## AlInO<sub>3</sub> [P6<sub>3</sub>/mmc, hexagonal], +1.5% equibiaxial strain in (0001)
PBEsol results
cell volume per atom: 11.1 Å³ per atom

## CdO<sub>4</sub>Zn<sub>3</sub> [P-43m, cubic]
MACE-MPA-0+D3(BJ) (machine-learned potential) results
cell volume per atom: 13.1 Å³ per atom

## ScAlO3 [C2/m], +1.5% biaxial strain in the (001) plane
PET-OMat-S (machine-learned potential) results
cell volume per atom: 11.8 Å³ per atom
experiment: unstrained ScAlO3 (Pnma): volume 9.30 Å³/atom (293 K, diffraction)

## Sb<sub>3</sub>ScSe<sub>3</sub>Te<sub>3</sub> [Cm, monoclinic], at 2 gigapascals
LDA results
cell volume per atom: 26.7 Å³ per atom